Simulation summary

Crystal & Space group & System & Method & Remark & Result & experiment \\
\hline
SrMg2Hg6 & Immm & +3.6% equibiaxial strain in (001), other strain components zero & PBEsol & - & electronic density of states near the Fermi level (within about 0.2 eV) 0.385 states/eV per atom; ⟨σ_∥⟩ (tension positive) 2.603 GPa & - \\
PuRh3 & Pm-3m & - & r2SCAN+SOC & doubtful & electronic density of states near the Fermi level (within about 0.2 eV) 2.591 states/eV per atom & - \\
Sr2IrPt3In4 & P-4m2 & under 3 GPa & mBEEF & - & electronic density of states near the Fermi level (within about 0.2 eV) 0.452 states/eV per atom & - \\
Nb4W2Mo3 & P-3m1 & (0001)-plane biaxial strain: +1% & r2SCAN & - & electronic density of states near the Fermi level (within about 0.2 eV) 0.565 states/eV per atom; ΔE vs. the undeformed cell 3.207 meV/atom; ⟨σ_∥⟩ (tension positive) 2.934 GPa & - \\
Pd2Ge & P4/nmm & - & WC & - & electronic density of states near the Fermi level (within about 0.2 eV) 0.193 states/eV per atom & - \\
Y2Al3Si2 & C2/m & (100)-plane biaxial strain: -2.4% & r2SCAN & - & electronic density of states near the Fermi level (within about 0.2 eV) 0.279 states/eV per atom; ΔE vs. the undeformed cell 15.67 meV/atom; ⟨σ_∥⟩ (tension positive) -5.604 GPa & - \\
Ti2Ta3Hf3 & Immm & - & LDA & - & electronic density of states near the Fermi level (within about 0.2 eV) 1.844 states/eV per atom & - \\
Mn5Pt & P-62m & - & optB88-vdW & - & electronic density of states near the Fermi level (within about 0.2 eV) 1.322 states/eV per atom & - \\
Ti4Ru5Al & P4/mmm & +2.4% uniaxial strain parallel to [100] & PBEsol & - & electronic density of states near the Fermi level (within about 0.2 eV) 0.263 states/eV per atom; ΔE vs. the undeformed cell 8.852 meV/atom; σ_uniaxial (tensile > 0) 8.550 GPa & - \\
Ir4Ru5 & I4/mmm & - & PBEsol & - & electronic density of states near the Fermi level (within about 0.2 eV) 0.986 states/eV per atom & - \\
Pt4S & P-421c & - & r2SCAN & - & electronic density of states near the Fermi level (within about 0.2 eV) 0.446 states/eV per atom & - \\
BaIr2Tl5 & Immm & under 1.5 GPa & vdW-DF2 & - & electronic density of states near the Fermi level (within about 0.2 eV) 0.478 states/eV per atom & - \\
Ti2CrIr2CuGa2 & P-4m2 & +1.5% uniaxial deformation along [100], cell otherwise fixed & PBEsol & - & electronic density of states near the Fermi level (within about 0.2 eV) 0.533 states/eV per atom; near-E_F spin polarization -42.16 %; max. atomic spin moment m_s 1.364 Bohr magnetons; ΔE vs. the undeformed cell 2.902 meV/atom; σ_uniaxial (tensile > 0) 4.787 GPa & - \\
BaRh3Ge2 & P6/mmm & - & PBEsol & doubtful & electronic density of states near the Fermi level (within about 0.2 eV) 0.266 states/eV per atom & - \\
NbWPtCu & Pmm2 & - & LDA & - & electronic density of states near the Fermi level (within about 0.2 eV) 0.685 states/eV per atom; average Fermi velocity 3.918 10⁵ m/s & - \\
Ti4Pt5Al & P4/mmm & in the Ti4Ru5Al lattice & PBEsol & - & electronic density of states near the Fermi level (within about 0.2 eV) 1.002 states/eV per atom & - \\
Ti3CoPt2Si3 & P3m1 & - & r2SCAN+rVV10 & doubtful: the average over energy may be far from the value at the Fermi level itself, and can even change the other way & electronic density of states near the Fermi level (within about 0.2 eV) 0.529 states/eV per atom & - \\
nickel & Fm-3m & - & PBEsol & - & electronic density of states near the Fermi level (within about 0.2 eV) 1.675 states/eV per atom; average Fermi velocity 2.790 10⁵ m/s; near-E_F spin polarization -79.82 %; arithmetic mean of the Voigt and Reuss shear moduli 105.7 GPa; isotropic Young's modulus in the Voigt–Reuss–Hill (VRH) scheme 274.4 GPa; elastic stiffness c11 312.5 GPa & shear modulus = 78.5 GPa (mean of published measurements), Young's modulus = 210 GPa (fcc), C11 = 250 GPa (298 K) \\
MgZnSn & P63/mmc & in the MgZnGe lattice & HSEsol & - & electronic density of states near the Fermi level (within about 0.2 eV) 0.137 states/eV per atom & - \\
TaMoCr2C2 & Pm & - & HSE06 & - & electronic density of states near the Fermi level (within about 0.2 eV) 0.507 states/eV per atom; arithmetic mean of the Voigt and Reuss shear moduli 148.7 GPa; isotropic Young's modulus in the Voigt–Reuss–Hill (VRH) scheme 382.8 GPa; Poisson's ratio (Voigt–Reuss–Hill average) 0.287; longitudinal sound velocity v_l (polycrystalline) 7.063 km s⁻¹; transverse sound velocity v_t of the polycrystalline aggregate 3.861 km s⁻¹ & - \\
Ta7Ni & I4/mmm & - & vdW-DF3-opt1 & - & electronic density of states near the Fermi level (within about 0.2 eV) 0.748 states/eV per atom & - \\
Hf3Pd2Al3 & P-62m & in the Hf3Pd2In3 lattice & rev-vdW-DF2 & - & electronic density of states near the Fermi level (within about 0.2 eV) 0.637 states/eV per atom & - \\
CsCl-type VRu & - & under 12 GPa & MS-PBEl & - & electronic density of states near the Fermi level (within about 0.2 eV) 1.469 states/eV per atom; average Fermi velocity 3.412 10⁵ m/s & - \\
ZrTi2MoZn2 & Cmmm & -1.5% uniaxial strain along [001] & HSE12s & - & electronic density of states near the Fermi level (within about 0.2 eV) 0.693 states/eV per atom; ΔE vs. the undeformed cell 1.348 meV/atom; σ_uniaxial (tensile > 0) -1.946 GPa & - \\